First-principles data

| formula | symmetry | case | theory | remark | V/N [Å³/atom] | measured |
|---|---|---|---|---|---|---|
| Hf2Sb2TeSe | P21/m, no. 11 | 3 GPa | CHGNet 0.3.0 (machine-learned potential) | - | 24.5 | - |
| KNa2Cl3 | Immm | +2% uniaxial strain along [100] | DFT-LDA | - | 23.3 | - |
| Fe2Co5 | I4/mmm, no. 139 | under biaxial strain of -0.5% in the (001) plane | PET-OMat-S (machine-learned potential) | - | 11.1 | - |
| Mg | Fm-3m, no. 225 | - | DFT (PBEsol) | - | 22.6 | Mg (P63/mmc): volume 23.24 Å³/atom (diffraction) |
| Ge2Ga2Te5 | P-3m1, no. 164 | under biaxial strain of +2.4% in the (0001) plane | rev-vdW-DF2 | - | 27.5 | - |
| ZrGeO4 | Cmmm, no. 65 | - | DFT (PBEsol) | - | 11.1 | ZrGeO4 (I41/a): volume 10.41 Å³/atom (diffraction) |
| TiPtSe4 | P2/m, no. 10 | - | PBE+D3(BJ) | - | 20.7 | - |
| 6H-SiC | P63mc | started as P63mc (form 2) | vdW-DF-cx | - | 10.6 | volume 10.36 Å³/atom (6-layer polytype, diffraction) |
| CsCl-type RuAl | - | - | DFT (PBEsol) | - | 13.2 | volume 13.39 Å³/atom (diffraction) |
| Rh2O3 | R-3c, no. 167 | under biaxial strain of +0.8% in the (0001) plane | SevenNet-0+D3(BJ) (machine-learned potential) | - | 10.9 | - |
| tetragonal Nb5Ge3 | - | - | DFT (PBE) | - | 17.0 | - |
| HgZnSe2 | R3m, no. 160 | under biaxial strain of +2% in the (0001) plane | Stillinger-Weber (force field) | - | 25.8 | - |
| AlIn5N6 | P31m | - | DFT (PBE) | - | 15.0 | - |
| FePt | Pm-3m, no. 221 | - | DFT (PBE) | not the ground state | 14.3 | FePt (P4/mmm): volume 13.70 Å³/atom (diffraction) |
| Mo2CrC2 | P4/mbm | - | DFT (PBE) | - | 10.2 | - |
| anatase TiO2 | - | under uniaxial strain of -1.5% in the [001] direction | PET-OMat-S (machine-learned potential) | - | 11.6 | unstrained TiO2 (I41/amd): volume 11.17 Å³/atom (diffraction) |
| LuGaO3 | P63/mmc, no. 194 | - | PET-OMAD-S (machine-learned potential) | - | 11.9 | - |
| tetragonal perovskite PbTiO3 | - | under biaxial strain of +0.8% in the (110) plane | DFT (PBEsol) | - | 12.8 | unstrained PbTiO3 (P4mm): volume 12.67 Å³/atom (158 K, diffraction) |
| MnNi3Al2 | P4/mmm, no. 123 | under uniaxial strain of -2.25% in the [100] direction | PET-OMat-S (machine-learned potential) | - | 12.1 | - |
| MnPtNi6 | P4/mmm, no. 123 | - | DFT (PBEsol) | - | 11.2 | - |
| Ge3Si3N8 | Pm, no. 6 | - | SevenNet-l3i5 (machine-learned potential) | - | 11.6 | - |
| rock-salt InAs | Fm-3m, no. 225 | - | DFT (PBE) | - | 23.9 | InAs (F-43m): volume 27.79 Å³/atom (diffraction) |
| WCu | Pm-3m, no. 221 | - | DFT (PBE) | - | 14.0 | - |
| kappa-phase Hf9W4Fe | - | - | DFT (PBE) | - | 19.8 | - |
| SnGeC14 | P-4m2, no. 115 | - | DFT (PBE) | - | 7.7 | - |
| InN | P-6m2, no. 187 | - | PBE+D3(BJ) | - | 13.4 | InN (P63mc): volume 15.39 Å³/atom (diffraction) |
| Ga3AlN3P | P3m1 | - | DFT (PBEsol) | - | 13.0 | - |
| delafossite PrCuO2 | - | under uniaxial strain of -1% in the [1-100] direction | PET-OMat-S (machine-learned potential) | - | 17.8 | unstrained PrCuO2 (R-3m): volume 17.34 Å³/atom (diffraction) |
| tetragonal K2SnCl6 | P4/mnc, no. 128 | under uniaxial strain of -1.5% in the [001] direction | PET-MAD-S 1.6 (machine-learned potential) | - | 27.9 | unstrained K2SnCl6 (P4/mnc): volume 27.61 Å³/atom (diffraction) |
| W2MoN3 | P-6m2, no. 187 | under uniaxial strain of -3% in the [1-100] direction | DFT-LDA | - | 9.7 | - |
| Rb4SnO4 | P-1 | +2% uniaxial strain along [100] | WC | - | 22.3 | unstrained Rb4SnO4 (P-1): volume 22.45 Å³/atom (293 K, diffraction) |
| Sc2AlN3 | P-3m1, no. 164 | under uniaxial strain of +2% in the [11-20] direction | r2SCAN meta-GGA | - | 10.5 | - |